crystal & symmetry & system & theory & remark & result & experimental value \\
\hline
Ir$_4$MgRh$_4$Ta$_2$ & P4/mmm, #123 & - & GGA-PBE & - & total magnetic moment per atom 0.00 μ_B/atom & - \\
F$_3$HgTl & Cmcm, #63 & - & r²SCAN & - & ρ 8.68 g/cm³; energy relative to competing phases 30 meV per atom; atomisation energy per atom 2.76 eV per atom & - \\
C$_2$CeNi & Amm2, #38 & - & GGA-PBE & - & ρ 7.07 g/cm³; energy relative to competing phases 4 meV per atom; atomisation energy per atom 6.45 eV per atom; Fermi-level density of states 1.50 per eV per atom & - \\
B$_3$Co$_2$Mn & Pnma, #62 & - & r²SCAN & - & volume 7.9 Å³ per atom & - \\
Br$_3$CrTeV & Pm, #6 & - & r2SCAN+U+rVV10 fit to orders, Monte Carlo & - & Curie temperature T$_C$ by total-energy mapping 107 K & - \\
LiMg3GaO5 & C2/m & - & HSE & - & volume 9.1 Å³ per atom & - \\
LiNiF4 & P21/c & - & r²SCAN & the magnetic order is undecided & total magnetic moment per atom 0.17 μ_B/atom & - \\
rhombohedral ZIS & - & - & r²SCAN & - & ΔE$_f$ -0.76 eV per atom & - \\
C$_6$FTl & P3m1, #156 & - & r2SCAN+rVV10 & - & total magnetic moment per atom 0.00 μ_B/atom & - \\
CsCl-type MnV & - & nonmagnetic calculation & r²SCAN & - & volume 11.6 Å³ per atom & MnV (Pm-3m): volume 12.19 Å³/atom (diffraction) \\
Ga$_9$Li$_8$Sr$_2$ & R$\bar{3}$m, #166 & - & r²SCAN & - & volume 18.3 Å³ per atom & - \\
Hf$_2$O$_6$TaV & P$\bar{1}$, #2 & - & GGA-PBE & - & volume 13.9 Å³ per atom & - \\
Na2ZnSiS4 & Pc & - & r2SCAN+rVV10 & - & ρ 2.59 g/cm³; energy relative to competing phases 29 meV per atom; atomisation energy per atom 3.74 eV per atom & - \\
BaGeMg & P4/nmm, #129 & - & GGA-PBE & - & shear elastic modulus 23 GPa; tensile modulus 56 GPa & - \\
Cd2SI2 & P3m1 & - & r2SCAN+D3 & - & E$_{exfol}$ 21.7 meV/Å² & - \\
AuCl & Cmme & - & r2SCAN+D4 & - & total magnetic moment per atom 0.00 μ_B/atom & - \\